Task: estimate the PET-OMat-S (machine-learned potential) result for MgHgSeTe (space group Cm, No. 8).
Answer: cell volume per atom 31.9 Å³/atom

Q: What does r²SCAN give for WMo5 (space group P2/m, No. 10)?
A: The cell volume per atom is 15.7 Å³/atom.

Task: estimate the PBEsol result for lithium chloride (space group I4/mmm, No. 139).
Answer: cell volume per atom 16.5 Å³/atom
As measured, LiCl (Fm-3m) has a volume of 17.00 Å³/atom (diffraction).

Task: estimate the LDA result for vacancy-ordered double perovskite cesium platinum iodide.
Answer: cell volume per atom 36.9 Å³/atom
In experiments on it, the volume is 38.59 Å³/atom (diffraction).

Task: estimate the r²SCAN result for Ca2N (space group R-3m).
Answer: cell volume per atom 24.1 Å³/atom
As measured, it has a volume of 24.02 Å³/atom (298 K, diffraction).

Task: estimate the PBE result for Zr4Co4Bi3Sb (space group P-43m, No. 215).
Answer: cell volume per atom 19.8 Å³/atom

Task: estimate the PBE+D3(BJ) result for In2SbAs (space group P-4m2, No. 115).
Answer: cell volume per atom 32.1 Å³/atom

Q: What does PET-OMat-S (machine-learned potential) give for Fe4CoNi2 (space group R-3m, No. 166)?
A: The cell volume per atom is 11.4 Å³/atom.

Task: estimate the PBEsol result for Na (space group Im-3m).
Answer: cell volume per atom 36.3 Å³/atom
Experimentally, Na (Im-3m) has a volume of 39.49 Å³/atom (293 K, diffraction).

Q: What does PBE give for MoCo2B4 (space group Immm, No. 71)?
A: The cell volume per atom is 8.2 Å³/atom.
Experimentally, it has a volume of 8.34 Å³/atom (diffraction).

Q: What does PBE give for NaAlGe (space group P4/nmm, No. 129)?
A: The cell volume per atom is 21.8 Å³/atom.
When it is measured, the volume is 21.46 Å³/atom (diffraction).

Q: What does PBEsol give for AgGaTe2 (space group I-42d)?
A: The cell volume per atom is 29.8 Å³/atom.
Experiment gives it a volume of 29.51 Å³/atom (diffraction).

Task: estimate the PBEsol result for C11b Cr2Al (space group I4/mmm, No. 139).
Answer: cell volume per atom 12.2 Å³/atom

Q: What does PBEsol give for cadmium diphosphide (space group I4122, No. 98)?
A: The cell volume per atom is 21.7 Å³/atom.
Measurements on CdP2 (Pna21) find a volume of 23.07 Å³/atom (diffraction).

Q: What does PBE+D3(BJ) give for In3GaAs4 (space group Cm, No. 8)?
A: The cell volume per atom is 27.4 Å³/atom.

Task: estimate the SevenNet-0 (machine-learned potential) result for B2 CoFe (space group Pm-3m).
Answer: cell volume per atom 11.5 Å³/atom
Measurements on it find a volume of 11.66 Å³/atom (diffraction).

Q: What does PET-MAD-S 1.6 (machine-learned potential) give for GeSi3C3Sn (space group P3m1, No. 156)?
A: The cell volume per atom is 14.0 Å³/atom.

Q: What does PBEsol give for fergusonite yttrium niobate?
A: The cell volume per atom is 12.2 Å³/atom.
As measured, YNbO4 (C2/c) has a volume of 12.22 Å³/atom (diffraction).

Q: What does PBE give for InAlSbAs (space group P3m1)?
A: The cell volume per atom is 29.8 Å³/atom.

Task: estimate the PBE result for CrB-type YGe (space group Cmcm).
Answer: cell volume per atom 22.9 Å³/atom

Q: What does PBEsol give for Zn6SeTe5 (space group C2, No. 5)?
A: The cell volume per atom is 27.0 Å³/atom.

Task: estimate the r²SCAN result for Ga10AlInP10As2 (space group P1).
Answer: cell volume per atom 21.3 Å³/atom

Q: What does PET-OMat-S (machine-learned potential) give for V2NbWO8 (space group Imm2, No. 44) (remark: doubtful: it relaxed to a cell whose proportions differ from the given one's by over 8%)?
A: The cell volume per atom is 11.6 Å³/atom.

Q: What does LDA give for Hg2TiSe4 (space group C2)?
A: The cell volume per atom is 25.6 Å³/atom.

Q: What does PBE+D3(BJ) give for tetradymite Bi2Te2S?
A: The cell volume per atom is 30.6 Å³/atom.
When Bi2Te2S (R-3m) is measured, the volume is 32.29 Å³/atom (diffraction).

Task: estimate the MACE-MPA-0 (machine-learned potential) result for TaNbO5 (space group P2/m, No. 10) (remark: doubtful: it relaxed to a cell whose proportions differ from the given one's by over 8%).
Answer: cell volume per atom 17.5 Å³/atom

Task: estimate the PET-OMAD-S (machine-learned potential) result for CaHfPt2 (space group Amm2, No. 38).
Answer: cell volume per atom 19.5 Å³/atom

Task: estimate the PET-MAD-S 1.6 (machine-learned potential) result for RbAgHfTe3 (space group P21/m).
Answer: cell volume per atom 32.9 Å³/atom
Experiment gives RbAgHfTe3 (P21/m) a volume of 31.51 Å³/atom (diffraction).

Task: estimate the PET-OMAD-S (machine-learned potential) result for ReP3 (space group Pnma, No. 62).
Answer: cell volume per atom 15.3 Å³/atom

Q: What does PET-OMat-S (machine-learned potential) give for CoNi3GeSi3 (space group Pm, No. 6)?
A: The cell volume per atom is 12.4 Å³/atom.

Q: What does r²SCAN give for BeHgZnTe3 (space group Cm)?
A: The cell volume per atom is 28.4 Å³/atom.

Q: What does MACE-MPA-0 (machine-learned potential) give for MoSiC2 (space group R3m)?
A: The cell volume per atom is 11.7 Å³/atom.